Computed values

WAsO4 (I41/a, #88) by PET-OMat-S (machine-learned potential) → elastic constant C11 296.6 GPa, elastic constant C12 104.8 GPa, elastic constant C13 100.3 GPa, elastic constant C33 376.3 GPa, elastic constant C44 5.18 GPa
FeCoPd2 (F-43m, #216) by PET-OMat-S (machine-learned potential) → elastic constant C11 135.4 GPa, elastic constant C12 178.8 GPa, elastic constant C44 73.35 GPa
Ca6P3Br2Cl (P31m, #157) by PET-OMAD-S (machine-learned potential) → elastic constant C11 61.91 GPa, elastic constant C12 20.76 GPa, elastic constant C13 22.86 GPa, elastic constant C33 72.14 GPa, elastic constant C44 -0.60 GPa
CdTe (I-4m2, #119), lattice parameters set to MnTe values by CHGNet 0.3.0 (machine-learned potential) (remark: doubtful) → elastic constant C11 73.75 GPa, elastic constant C12 78.50 GPa, elastic constant C44 -4.19 GPa
MgCuBi (P4/nmm, #129) by PET-OMat-S (machine-learned potential) → elastic constant C11 79.55 GPa, elastic constant C12 26.63 GPa, elastic constant C13 37.80 GPa, elastic constant C33 80.51 GPa, elastic constant C44 -35.35 GPa
fcc Ta by r2SCAN (remark: doubtful: the cell is unstable against strain in DFT) → elastic constant C11 129.8 GPa, elastic constant C12 233.3 GPa, elastic constant C44 82.70 GPa
Cu2O (Pn-3m) by PBEsol (remark: doubtful) → elastic constant C11 140.0 GPa, elastic constant C12 125.1 GPa, Poisson's ratio (Hill average) 0.478, longitudinal speed of sound in a polycrystal 4.686 km/s, transverse speed of sound in a polycrystal 0.954 km/s, elastic Debye temperature 139.3 K [measured: C11 121 GPa (cuprite, simple cubic, quoted earlier experiment), C12 100.3 GPa (pulse-echo), Poisson's ratio 0.453 (Cu2O type, 293 K, Hill average from single-crystal elastic constants, ultrasonic pulse), longitudinal speed of sound 4.5 km/s (single crystal), Debye temperature 188 K]
Sr3V2O5Br2 (I4/mmm, #139) by MACE-MPA-0 (machine-learned potential) (remark: doubtful: it relaxed to a cell whose proportions differ from the given one's by over 8%) → elastic constant C11 108.3 GPa, elastic constant C12 68.16 GPa, elastic constant C13 8.07 GPa, elastic constant C33 17.31 GPa, elastic constant C44 0.22 GPa
NaNbS3 (R3c, #161) by PBEsol (remark: doubtful: the cell is unstable against strain in DFT) → elastic constant C11 44.19 GPa, elastic constant C12 102.4 GPa, elastic constant C13 41.08 GPa, elastic constant C33 62.59 GPa, elastic constant C44 -318.2 GPa
Na3N (P63/mmc, #194) by PBEsol (remark: doubtful: the cell is unstable against strain in DFT) → elastic constant C11 35.40 GPa, elastic constant C12 41.70 GPa, elastic constant C13 14.73 GPa, elastic constant C33 81.60 GPa, elastic constant C44 12.08 GPa, shear modulus (Hill average) 10.82 GPa
Ag2MnSi (Fm-3m) by revPBE (remark: doubtful: the cell is unstable against strain in DFT) → elastic constant C11 79.66 GPa, elastic constant C12 92.79 GPa, elastic constant C44 44.58 GPa
Fe2CoNi (P4/mmm, #123) by PET-OMat-S (machine-learned potential) (remark: doubtful: the cell is unstable against strain in DFT) → elastic constant C11 165.2 GPa, elastic constant C12 188.8 GPa, elastic constant C13 135.1 GPa, elastic constant C33 230.0 GPa, elastic constant C44 98.41 GPa
HfSi3C4 (R3m, #160) by PBEsol (remark: doubtful: the cell is unstable against strain in DFT) → elastic constant C11 338.8 GPa, elastic constant C12 145.4 GPa, elastic constant C13 81.33 GPa, elastic constant C33 462.1 GPa, elastic constant C44 -252.5 GPa
TlAlCO (P63mc, #186) by MACE-MPA-0 (machine-learned potential) (remark: doubtful: the cell is unstable against strain in DFT) → elastic constant C11 151.9 GPa, elastic constant C12 154.8 GPa, elastic constant C13 76.68 GPa, elastic constant C33 240.2 GPa, elastic constant C44 9.49 GPa
LaScO3 (P3m1, #156) by PBE (remark: doubtful: the cell is unstable against strain in DFT) → elastic constant C11 181.7 GPa, elastic constant C12 135.1 GPa, elastic constant C13 63.70 GPa, elastic constant C33 110.5 GPa, elastic constant C44 54.19 GPa
AgAlGe2O6 (R-3) by SevenNet-0 (machine-learned potential) → elastic constant C11 242.1 GPa, elastic constant C12 88.87 GPa, elastic constant C13 21.46 GPa, elastic constant C33 78.01 GPa, elastic constant C44 -3.42 GPa